## SnKSb (P6_3mc)
r2SCAN+rVV10 with independent particles and r2SCAN+rVV10's gap, where absorption reaches 1 per μm results
remark: by direct transitions alone, 0.69 eV above the indirect gap
photon energy at which absorption reaches 1 per μm: 1.27 eV

## AlAgS2 (P-4m2)
r2SCAN results
electron effective mass: 0.26 electron masses

## SrSnO3 (Imma)
HSE06 results
calculated band gap: 3.54 eV
measured: SrSnO3 (Pnma): band gap = 4.1 eV

## Al3Pt2Ti (Pn-3m)
r2SCAN results
width of the hyperbolic range of photon energy: 0.00 eV
chroma C*: 5
lightness L*: 73
redness a*: -5
yellowness b*: -2
least plasma energy over polarisations: 3.14 eV

## ZnYCsTe3 (Cmcm)
r2SCAN results
calculated least direct gap: 1.81 eV

## NiZrP (P6_3/mmc)
r2SCAN results
share of sunlight that a flat surface absorbs: 52 %
plasmonic quality −ε1/ε2 at 633 nm: 0.00
reflectance at 633 nm: 44 %
contrast of the reflectance between polarisations at 633 nm: 6 points
ratio of the second-greatest to the greatest of the three principal plasma energies: 0.84
transmittance of daylight through a film 10 nm thick: 31 %

## CsZrO4B (P-62m), temperature: 300
r2SCAN results
lattice thermal conductivity in its best direction at 300 K by the Boltzmann equation in r2SCAN: 6.70 W/(m K)
mean lattice thermal conductivity with one isotope of each element at 300 K by the Boltzmann equation in r2SCAN: 4.21 W/(m K)
share of the heat-carrying phonons' scattering that is by four-phonon collisions at 300 K by the Boltzmann equation in r2SCAN: 11 %
free path beyond which half of the heat is carried at 300 K by the Boltzmann equation in r2SCAN: 6.9 nm

## rock-salt ScSe (Fm-3m)
PBEsol results
resistivity at 300 K of a square wire 8 nm wide: 49.7 μΩ cm

## LiGeBO4 (I-4)
r2SCAN results
electronic permittivity: 2.88

## YLiCSe (C2/m)
anisotropic Eliashberg theory in PBEsol results
superconducting temperature by anisotropic Eliashberg theory: 6.6 K

## NbTe4I (P-1)
r2SCAN+D4 results
holes' least distance to the next band, among the states near their edge: 0.10 eV
hole mass in the lightest direction: 0.63 mₑ
hole mass in the heaviest direction: 1.84 mₑ
holes' distance to the next band at their edge: 0.39 eV
ratio of the heaviest to the lightest electron mass within the layers: 7.7
electron mass in the lightest direction within the layers: 0.39 mₑ

## ordered ReSe0.75S1.25 (P1)
r2SCAN+rVV10 results
electron effective mass: 0.75 electron masses

## YCd2 (P6/mmm)
a learned potential, at 300 K with vibrations, on a structure that the potential relaxed and DFT didn't results
volume at 300 K with vibrations by a learned potential: 24.11 Å³ per atom
measured: YCd2 (P-3m1): volume = 24.09 Å³/atom (diffraction)

## rhombohedral GeSe
optB86b-vdW results
magnetic moment: 0.00 μB per atom

## Ti3MgN4 (R-3m)
r2SCAN results
formation energy: -1.76 eV per atom

## Ga2Ru (I4/mmm)
r2SCAN+rVV10 results
formation energy: -0.38 eV per atom
measured: Ga2Ru (Fddd): formation enthalpy = -123 kJ/mol, or -0.4249 eV/atom (powder, high-temperature direct synthesis calorimetry)